First-principles data

Y2GeO5 (210) surface [Pnma, #62]; r²SCAN; surface energy per unit area: 0.9 J/m^2
TiPt2O6 [P21212, #18]; r2SCAN+U; relative weight of four-phonon processes in the scattering of heat-conducting phonons at room temperature (r2SCAN+U Boltzmann transport): 3.2 %; r2SCAN+U lattice thermal conductivity divided by linear CTE at room temperature: 3.75 MW/m
Rh3BiS6 [P-31c, #163]; r2SCAN+rVV10; K_0: 75 GPa
Zr3TiO8 [I-42m]; r²SCAN; crystal density: 5.61 g/cm^3; energy relative to the most stable decomposition products: 22 meV atom⁻¹; atomisation energy per atom: 7.32 eV/atom
CuTa3O8 [P-62m]; r2SCANh; magnetic moment per atom: 0.0 μB/atom
GaS [P2/m, #10]; HSE06+D3; computed band gap E_g: 2.7 eV [measured: GaS (P63/mmc): band gap = 2.55 eV (derivative of transmittance and reflectance spectra)]
Re2KCs3N6 [C2/m, #12]; DD-r2SCANH with spin-orbit coupling; computed band gap E_g: 3.2 eV
Au3Ag3Ge10P12 [R3m, #160], temperature: 900, bands: hse06, carriers: electrons, doping: 19; AMSET without the carriers' screening of phonons (r2SCAN's bands fitted to HSE06's, with spin-orbit coupling); n-type Seebeck coefficient S (10¹⁹ cm⁻³, 900 K, AMSET): -380 uV/K; peak n-type thermoelectric power factor S²σ at 900 K from AMSET: 76.7 μW/(cm K²); AMSET-calculated best-axis power factor (PF) at 900 K, maximized over electron concentration: 80.3 μW/(cm K²); n-type power factor anisotropy at 900 K (AMSET, best-axis peak over worst-axis value at the same doping): 1.2; ZT at optimal n-type doping (T = 900 K, assumed κ_L): 2.83
Cs2Zn3Se4 [Ibam], temperature: 900, bands: hse06, carriers: electrons, doping: 19; perturbation theory (r2SCAN); ion-clamped dielectric constant passed to AMSET: 4.8
MgTe [Fm-3m], temperature: 300; derived from AMSET without the carriers' screening of phonons (r2SCAN's bands fitted to HSE06's, with spin-orbit coupling), and from the phonons' Boltzmann equation (r2SCAN+rVV10); dimensionless figure of merit at 600 K, optimised over electron concentration, with the phonon thermal conductivity scaled from 300 K: 0.22
Cu2SrKSb2 (10-12) surface [P-3m1, #164]; r2SCAN+rVV10; surface energy per unit area: 0.7 J/m^2
WCu2O4 [I41/a, #88]; r²SCAN; magnetic moment per atom: 0.0 μB/atom